Calculated properties

Mg2Rh5GaB2 (P4/mbm, #127), substitutional Pb on the Ga site, site fraction 1/4 by r2SCAN+SOC => substitution energy E_sub 2.19 eV
In4GaP5(100) surface (I-4, #82), 18.3 Å slab by HSE03 => IP 4.82 eV
AuAg5(110) surface (P4/mmm, #123), 4.1 Å slab by r²SCAN => mean distance to the closest neighbouring atom 2.833 Å, extent of the slab's atomic coordinates along the surface normal 2.033 Å, shortest interatomic distance d_min 2.804 Å
ZrTiSn (P-62m) by LDA => DOS within ~0.2 eV of EF 0.685 states/eV per atom
YSc4In3N8 (P2/m, #10), substitutional Ca on the Sc site (site 2 of 2), site fraction 1/12 by r²SCAN => substitution energy E_sub 3.12 eV
Mg3RhAg2, (101) film, about 9 Å thick (on the ordered crystal's own axes), with Au for the outermost Ag by HSE06 => calculated band-gap energy 0.00 eV
Th3P4-type La3Te4 by OFR2 => DOS within ~0.4 eV of EF 0.851 states/eV per atom
SrBi2HfO6 (R3, #146) by r²SCAN => electron effective mass m* 1.04 m₀
CaSnO3 (R-3) by MACE-MPA-0 (machine-learned potential) => V/N 13.9 A^3/atom [lab value: volume 13.29 Å³/atom (diffraction)]
PtAgO2 (C2/m, #12), substitutional Rh on the Pt site, site fraction 1/6 by r²SCAN => unit cell dimension a 10.61 Å, unit cell dimension b 3.073 Å, unit cell dimension c 6.445 Å, average distance from the dopant site to its 5 nearest neighbors 2.050 Å, change in cell volume per atom -0.654 %
Au3Cu2Ge (P4/mmm), Sb substituting for Ge, 1 in 4 by r²SCAN (remark: doubtful) => DOS within ~0.4 eV of EF 0.327 states/eV per atom
Ta2W (P-3m1), (10-10) surface, 7.9 Å film by r²SCAN => surface energy per unit area 3.29 J m-2
Hf2TiS6, neutral missing S atom in a sheet, supercell size: 36 atoms, reference: pure elements by SevenNet-l3i5 (machine-learned potential) => E_form 1.67 eV
In2Ga2B4AsP7 (P1) by HSE06 => calculated band-gap energy 1.04 eV
In2Ga5P2As5 (P1, #1), substitutional Ge on the In site (next to 4 As), site fraction 1/4 by PBEsol (remark: doubtful) => substitution energy E_sub 0.90 eV
TlHgCl3 (Pnma), (010) surface, 4.3 Å film by HISS => IP 8.09 eV